DFT results

Within Stillinger-Weber (force field), cadmium mercury sulfide (CdHg$_2$S$_3$) (No. 9) is found to have a Voigt–Reuss–Hill shear modulus of 29.35 GPa, a Young's modulus (Voigt–Reuss–Hill average) of 76.67 GPa, a Poisson's ratio ν$_H$ in the Hill approximation of 0.306, a longitudinal wave speed c$_L$ in a polycrystal of 3.947 km/s, a v$_t$ (polycrystal) of 2.087 km/s and a θ$_D$ from elastic constants of 237.4 K.
potassium manganese bromide (K$_2$MnBr$_4$) (No. 139) (in the Rb$_2$MnBr$_4$ lattice) was studied in r2SCAN, where its Voigt–Reuss–Hill shear modulus equals 7.99 GPa, its Young's modulus (Voigt–Reuss–Hill average) equals 20.18 GPa, its elastic constant C$_{11}$ equals 31.19 GPa, its elastic constant C$_{12}$ equals 6.29 GPa, its elastic constant C$_{13}$ equals 7.77 GPa and its elastic constant C$_{33}$ equals 22.65 GPa.
Within MACE-MPA-0+D3(BJ) (machine-learned potential), ordered Sn$_{0.5}$Ge$_{0.5}$S$_{0.5}$Se$_{1.5}$ (No. 11) is found to have a Voigt–Reuss–Hill shear modulus of 18.37 GPa, a Young's modulus (Voigt–Reuss–Hill average) of 46.31 GPa and a Poisson's ratio ν$_H$ in the Hill approximation of 0.261.
Within LDA, TiO2 (Fd-3m) is found to have a Voigt–Reuss–Hill shear modulus of 17.04 GPa, a Young's modulus (Voigt–Reuss–Hill average) of 48.40 GPa, a Poisson's ratio ν$_H$ in the Hill approximation of 0.420, a longitudinal wave speed c$_L$ in a polycrystal of 8.149 km/s and a v$_t$ (polycrystal) of 3.027 km/s. When TiO2 (P42/mnm) is measured, the longitudinal speed of sound is 9.26 km/s (Voigt-Reuss-Hill average of measured elastic constants). When TiO2 (phase not stated) is measured, the Young's modulus is 280 GPa (typical, dense ceramic). When TiO2 (rutile, P42/mnm) is measured, the shear modulus is 110 GPa (298 K), the Poisson's ratio is 0.278 (single crystal, 298 K, Hill average from single-crystal constants, ultrasonic pulse) and the transverse speed of sound is 5.14 km/s (polycrystal).
Sn$_3$CuNi$_2$ intermetallic (No. 167) (in the Sn$_3$CuAg$_2$ lattice) was studied in SevenNet-l3i5 (machine-learned potential), where its Voigt–Reuss–Hill shear modulus equals 17.54 GPa, its Young's modulus (Voigt–Reuss–Hill average) equals 42.68 GPa, its elastic constant C$_{11}$ equals 45.52 GPa, its elastic constant C$_{12}$ equals 15.60 GPa, its elastic constant C$_{13}$ equals 11.89 GPa and its elastic constant C$_{33}$ equals 56.64 GPa.
Cu2InSn (Amm2) was studied in PET-OMat-S (machine-learned potential), where its Voigt–Reuss–Hill shear modulus equals 26.64 GPa, its Young's modulus (Voigt–Reuss–Hill average) equals 70.97 GPa, its structural energy difference relative to the Pmmn form equals 20.33 meV atom⁻¹, its Poisson's ratio ν$_H$ in the Hill approximation equals 0.332, its longitudinal wave speed c$_L$ in a polycrystal equals 3.608 km/s and its v$_t$ (polycrystal) equals 1.810 km/s.
Within PET-OMat-S (machine-learned potential), WCrCo$_6$ intermetallic (No. 25) is found to have a Voigt–Reuss–Hill shear modulus of 124.7 GPa, a Young's modulus (Voigt–Reuss–Hill average) of 313.7 GPa, a highest Γ-point phonon frequency of the simulation cell of 323.8 cm⁻¹, a Poisson's ratio ν$_H$ in the Hill approximation of 0.258, a longitudinal wave speed c$_L$ in a polycrystal of 5.901 km/s and a v$_t$ (polycrystal) of 3.369 km/s.
Within PBEsol, LiYNiSn intermetallic (No. 216) is found to have a Voigt–Reuss–Hill shear modulus of 61.72 GPa, a Young's modulus (Voigt–Reuss–Hill average) of 150.7 GPa, an elastic constant C$_{11}$ of 162.5 GPa, an elastic constant C$_{12}$ of 53.62 GPa and an elastic constant C$_{44}$ of 67.11 GPa.
Within SevenNet-0 (machine-learned potential), AlCo5Ni4 (P3m1) is found to have a Voigt–Reuss–Hill shear modulus of 64.05 GPa, a Young's modulus (Voigt–Reuss–Hill average) of 170.9 GPa, an elastic constant C$_{11}$ of 253.3 GPa, an elastic constant C$_{12}$ of 156.3 GPa, an elastic constant C$_{13}$ of 107.5 GPa and an elastic constant C$_{33}$ of 297.9 GPa.
Se7O6F30 (R-3) was studied in rVV10, where its Voigt–Reuss–Hill shear modulus equals 7.60 GPa, its Young's modulus (Voigt–Reuss–Hill average) equals 19.26 GPa, its elastic constant C$_{11}$ equals 24.25 GPa, its elastic constant C$_{12}$ equals 7.56 GPa and its elastic constant C$_{13}$ equals 5.13 GPa.
Zr3Co2PdAl3 (P-62m) was studied in PET-OMat-S (machine-learned potential), where its Voigt–Reuss–Hill shear modulus equals 62.17 GPa, its Young's modulus (Voigt–Reuss–Hill average) equals 161.5 GPa, its elastic constant C$_{11}$ equals 211.8 GPa, its elastic constant C$_{12}$ equals 80.63 GPa, its elastic constant C$_{13}$ equals 113.8 GPa and its elastic constant C$_{33}$ equals 167.3 GPa.
strontium platinum phosphide (SrPtP$_6$) (No. 12) was studied in PET-OMat-S (machine-learned potential), where its Voigt–Reuss–Hill shear modulus equals 23.91 GPa, its Young's modulus (Voigt–Reuss–Hill average) equals 60.72 GPa, its Poisson's ratio ν$_H$ in the Hill approximation equals 0.270, its longitudinal wave speed c$_L$ in a polycrystal equals 4.180 km/s, its v$_t$ (polycrystal) equals 2.346 km/s and its θ$_D$ from elastic constants equals 275.8 K.
Pb2Ge2SSe3 (Cmmm) was studied in PET-OMat-S (machine-learned potential), where its Voigt–Reuss–Hill shear modulus equals 26.68 GPa, its Young's modulus (Voigt–Reuss–Hill average) equals 68.14 GPa, its Poisson's ratio ν$_H$ in the Hill approximation equals 0.277, its longitudinal wave speed c$_L$ in a polycrystal equals 3.623 km/s, its v$_t$ (polycrystal) equals 2.013 km/s and its θ$_D$ from elastic constants equals 224.9 K.
ordered CdSn$_{0.5}$Ge$_{0.5}$As$_2$ (No. 39) was studied in PET-OMat-S (machine-learned potential), where its Voigt–Reuss–Hill shear modulus equals 21.96 GPa, its Young's modulus (Voigt–Reuss–Hill average) equals 56.78 GPa, its highest Γ-point phonon frequency of the simulation cell equals 251.7 cm⁻¹, its relative energy vs. I$\bar{4}$2m ordering equals 1.430 meV atom⁻¹, its Poisson's ratio ν$_H$ in the Hill approximation equals 0.293 and its longitudinal wave speed c$_L$ in a polycrystal equals 3.772 km/s.
Within PBEsol, Cd2Hg2SeTe3 (P3m1) is found to have a Voigt–Reuss–Hill shear modulus of 13.17 GPa, a Young's modulus (Voigt–Reuss–Hill average) of 35.86 GPa, an elastic constant C$_{11}$ of 61.25 GPa, an elastic constant C$_{12}$ of 37.04 GPa, an elastic constant C$_{13}$ of 29.60 GPa and an elastic constant C$_{33}$ of 73.08 GPa.
Within LDA, KInCl3 (R-3) is found to have a Voigt–Reuss–Hill shear modulus of 4.13 GPa, a Young's modulus (Voigt–Reuss–Hill average) of 11.69 GPa, an elastic constant C$_{11}$ of 46.29 GPa, an elastic constant C$_{12}$ of 29.04 GPa and an elastic constant C$_{13}$ of 17.65 GPa.
W$_3$CoNi$_4$ intermetallic (No. 123) was studied in PET-OMat-S (machine-learned potential), where its Voigt–Reuss–Hill shear modulus equals 80.06 GPa, its Young's modulus (Voigt–Reuss–Hill average) equals 214.6 GPa, its elastic constant C$_{11}$ equals 378.4 GPa, its elastic constant C$_{12}$ equals 111.9 GPa, its elastic constant C$_{13}$ equals 194.5 GPa and its elastic constant C$_{33}$ equals 261.2 GPa.
FeIr$_2$Al$_4$ intermetallic (No. 123) was studied in MACE-MPA-0 (machine-learned potential), where its Voigt–Reuss–Hill shear modulus equals 98.99 GPa, its Young's modulus (Voigt–Reuss–Hill average) equals 251.8 GPa, its highest Γ-point phonon frequency of the simulation cell equals 428.6 cm⁻¹, its relative energy vs. I4/mmm ordering equals -19.64 meV atom⁻¹, its Poisson's ratio ν$_H$ in the Hill approximation equals 0.272 and its longitudinal wave speed c$_L$ in a polycrystal equals 5.921 km/s.
Within r2SCAN+rVV10, SnClI (No. 62) is found to have a Voigt–Reuss–Hill shear modulus of 10.78 GPa, a Young's modulus (Voigt–Reuss–Hill average) of 26.47 GPa and a Poisson's ratio ν$_H$ in the Hill approximation of 0.228.
scandium palladium antimonide (ScPdSb$_2$) (No. 129) was studied in SevenNet-l3i5 (machine-learned potential), where its Voigt–Reuss–Hill shear modulus equals 14.29 GPa, its Young's modulus (Voigt–Reuss–Hill average) equals 40.04 GPa, its elastic constant C$_{11}$ equals 90.76 GPa, its elastic constant C$_{12}$ equals 53.53 GPa, its elastic constant C$_{13}$ equals 56.34 GPa and its elastic constant C$_{33}$ equals 95.56 GPa.
Within PBEsol, TiGeO$_4$ (No. 82) is found to have a Voigt–Reuss–Hill shear modulus of 9.43 GPa, a Young's modulus (Voigt–Reuss–Hill average) of 21.78 GPa, an elastic constant C$_{11}$ of 33.48 GPa, an elastic constant C$_{12}$ of -13.80 GPa and an elastic constant C$_{13}$ of 6.19 GPa.
Within PET-OMat-S (machine-learned potential), Ti$_2$TaAl$_3$ intermetallic (No. 65) is found to have a Voigt–Reuss–Hill shear modulus of 66.86 GPa, a Young's modulus (Voigt–Reuss–Hill average) of 170.4 GPa, a Poisson's ratio ν$_H$ in the Hill approximation of 0.274, a longitudinal wave speed c$_L$ in a polycrystal of 5.960 km/s, a v$_t$ (polycrystal) of 3.324 km/s and a θ$_D$ from elastic constants of 434.1 K.
Within PET-MAD-S 1.6 (machine-learned potential), LaCuIn intermetallic (No. 194) is found to have a Voigt–Reuss–Hill shear modulus of 23.81 GPa, a Young's modulus (Voigt–Reuss–Hill average) of 63.67 GPa, a Poisson's ratio ν$_H$ in the Hill approximation of 0.337, a longitudinal wave speed c$_L$ in a polycrystal of 3.673 km/s, a v$_t$ (polycrystal) of 1.822 km/s and a θ$_D$ from elastic constants of 209.7 K.
titanium aluminum oxide (Ti$_6$Al$_2$O) (No. 225) was studied in r2SCAN, where its Voigt–Reuss–Hill shear modulus equals 64.72 GPa, its Young's modulus (Voigt–Reuss–Hill average) equals 168.6 GPa, its elastic constant C$_{11}$ equals 181.4 GPa, its elastic constant C$_{12}$ equals 122.8 GPa, its elastic constant C$_{44}$ equals 109.2 GPa and its Poisson's ratio ν$_H$ in the Hill approximation equals 0.303.